First-principles data

crystal & space group & case & functional & computed electronic band gap [eV] & experimental value \\
\hline
ScAlSe3 (scandium aluminum selenide) & Pnma & - & DD-RSH-CAM with spin-orbit coupling & 3.22 & - \\
FeAsO$_{4}$ & P3$_{1}$21 & - & HSE06 & 4.51 & - \\
Mg$_{2}$B$_{2}$O$_{5}$ & P2$_{1}$/c & - & HSE06 & 7.21 & - \\
lanthanum protactinium oxide LaPaO$_{4}$ & I4$_{1}$/a & - & HSE06 & 4.90 & - \\
InGa3Te4 & Pm & - & HSE06 & 1.54 & - \\
lithium bismuth zinc oxide Li$_{3}$BiZn$_{2}$O$_{6}$ & Fddd & - & HSE06 & 3.03 & - \\
LiZnAlSb2 & P-4m2 & - & HSE06 & 1.24 & - \\
Pt-Sn compound Pt$_{6}$Sn$_{5}$ & C2/c & - & r²SCAN & 0.00 & - \\
Co-Ga compound Co$_{2}$Ga$_{3}$ & P$\bar{3}$m1 & - & r²SCAN & 0.00 & - \\
magnesium mercury oxide MgHg$_{2}$O$_{2}$ & R$\bar{3}$m & - & HSE06 & 1.05 & - \\
sodium calcium phosphide NaCaP & P$\bar{6}$2m & - & r²SCAN & 1.75 & - \\
SiS2 & P42/nmc & - & an optimally tuned hybrid & 3.47 & - \\
indium aluminum nitride InAlN$_{2}$ & Pmc2$_{1}$ & - & r2SCANh & 2.48 & Al0.5In0.5N (alloy, wurtzite, P63mc): optical gap = 2.56 eV (film, sputtered on sapphire, degenerate n-type 10^20-10^21 cm-3, Burstein-Moss shifted) \\
Zr$_{2}$SeS & P4$_{2}$/mmc & no spin & r²SCAN & 0.00 & - \\
barium lead oxide Ba$_{2}$PbO$_{3}$ & P2$_{1}$3 & - & HSE06 & 3.82 & - \\
Gd2LuTiO5N & Cmc21 & - & HSE06 & 4.25 & - \\
cesium tantalum selenide Cs$_{4}$Ta$_{7}$Se$_{14}$ & P6$_{3}$/m & - & r²SCAN & 0.44 & - \\
Cu2Ga3Al3TeS9 & P1 & - & HSE06 & 2.67 & - \\
Ac$_{3}$KGeTe$_{3}$ & R3m & - & HSE06 & 0.52 & - \\
nickel indium oxide Ni$_{2}$In$_{2}$O$_{7}$ & P$\bar{1}$ & - & r²SCAN & 0.36 & - \\
lithium magnesium zinc nitride Li$_{10}$Mg$_{3}$Zn$_{7}$N$_{10}$ & P$\bar{4}$m2 & - & HSE06 & 2.17 & - \\
calcium palladium oxide CaPd$_{3}$O$_{4}$ & Pm$\bar{3}$n & - & r²SCAN & 0.00 & band gap = 0.25 eV (cubic NaPt3O4-type, ceramic, transport measurements) \\
lithium indium telluride Li$_{5}$InTe$_{3}$ & P$\bar{3}$m1 & - & HSE06 & 0.86 & - \\
magnesium telluride MgTe & P6$_{3}$/mmc & - & HSE06 & 1.56 & MgTe (F-43m): band gap = 3.6 eV \\